[DFT (PBEsol)] CrWCN (P3m1): cell length a = 2.801 angstrom, c lattice constant = 5.385 angstrom, density ρ = 11.89 g/cm^3, mean NN distance = 2.080 angstrom, min. internuclear distance = 2.051 angstrom
[r2SCAN meta-GGA] zinc-blende GaSb, lithium atom occupying a gallium lattice site (Li_Ga), 1/16 substitution: cell length a = 6.122 angstrom, mean distance between the dopant and its 4 nearest neighbours = 2.618 angstrom, per-atom volume change ΔV/V0 = -0.363 %
[r2SCAN meta-GGA] RuCoGaGe (F4̄3m), tin atom occupying a gallium lattice site (Sn_Ga), 1/8 substitution: cell length a = 5.920 angstrom, mean distance between the dopant and its 8 nearest neighbours = 2.612 angstrom, per-atom volume change ΔV/V0 = 1.941 %
[r2SCAN meta-GGA] YPd₄Au₃ (Pmma), silver atom occupying a gold lattice site (Ag_Au) (site 2 of 3), 1/12 substitution: cell length a = 9.315 angstrom, b-axis length = 6.018 angstrom, c lattice constant = 4.883 angstrom, mean distance between the dopant and its 12 nearest neighbours = 2.922 angstrom, per-atom volume change ΔV/V0 = 0.019 %
[r2SCAN meta-GGA] β-PdCu, silicon atom occupying a copper lattice site (Si_Cu), 6.25% Si substitution: cell length a = 2.977 angstrom, mean distance between the dopant and its 8 nearest neighbours = 2.495 angstrom, per-atom volume change ΔV/V0 = -0.203 %
[DFT (PBEsol)] CrZn₆ (I4/mmm): cell length a = 5.245 angstrom, c lattice constant = 7.425 angstrom
[r2SCAN meta-GGA] NiAs-type BaO (P63/mmc), Ti substituting for Ba, 1 in 18: cell length a = 3.784 angstrom, c lattice constant = 6.694 angstrom, mean distance between the dopant and its 6 nearest neighbours = 2.540 angstrom, per-atom volume change ΔV/V0 = 1.025 %
[r2SCAN meta-GGA] triclinic CuWO₄ (P1̄), indium atom occupying a copper lattice site (In_Cu), 1/4 substitution (remark: not the ground state): cell length a = 4.740 angstrom, b-axis length = 4.929 angstrom, c lattice constant = 5.823 angstrom, mean distance between the dopant and its 4 nearest neighbours = 2.102 angstrom, per-atom volume change ΔV/V0 = 1.659 %
[r2SCAN meta-GGA] RbGaP (C2/m), tellurium atom occupying a phosphorus lattice site (Te_P), 1/12 substitution: cell length a = 10.62 angstrom, b-axis length = 4.115 angstrom, c lattice constant = 8.436 angstrom, mean distance between the dopant and its 3 nearest neighbours = 2.840 angstrom, per-atom volume change ΔV/V0 = 3.687 %
[r2SCAN meta-GGA] Co₄B₆O₁₃ (I4̄3m), copper atom occupying a cobalt lattice site (Cu_Co), 1/8 substitution (remark: not the ground state): cell length a = 7.461 angstrom, mean distance between the dopant and its 4 nearest neighbours = 2.009 angstrom, per-atom volume change ΔV/V0 = -0.215 %
[r2SCAN meta-GGA] KZn4P3 (R-3m), S substituting for P (6-fold site), 1 in 12: cell length a = 4.037 angstrom, c lattice constant = 34.16 angstrom, mean distance between the dopant and its 6 nearest neighbours = 2.633 angstrom, per-atom volume change ΔV/V0 = 0.869 %
[r²SCAN+rVV10] TiMnTe₄ (P3̄m1): cell length a = 3.834 angstrom, c lattice constant = 12.78 angstrom
[r2SCAN meta-GGA] YFe2O4 (P2/m): cell length a = 5.968 angstrom, b-axis length = 3.506 angstrom, c lattice constant = 8.537 angstrom
[r2SCAN meta-GGA] La₄SbP₂Se (P2/m): cell length a = 7.562 angstrom, b-axis length = 4.371 angstrom, c lattice constant = 7.645 angstrom
[r2SCAN meta-GGA] Zr₃Ti₃C₂N₄ (Pmm2), hafnium atom occupying a zirconium lattice site (Hf_Zr) (next to 6 N), 8.33% Hf substitution: cell length a = 3.151 angstrom, b-axis length = 4.472 angstrom, c lattice constant = 9.471 angstrom, mean distance between the dopant and its 6 nearest neighbours = 2.209 angstrom, per-atom volume change ΔV/V0 = -0.245 %
[HSE06 hybrid DFT] FeSi₂ (Cmce): cell length a = 9.779 angstrom, b-axis length = 7.651 angstrom, c lattice constant = 7.727 angstrom [expt.: a = 9.877, b = 7.814, c = 7.83 Å (beta, orthorhombic, Cmce setting, powder XRD, on the paper's own axes)]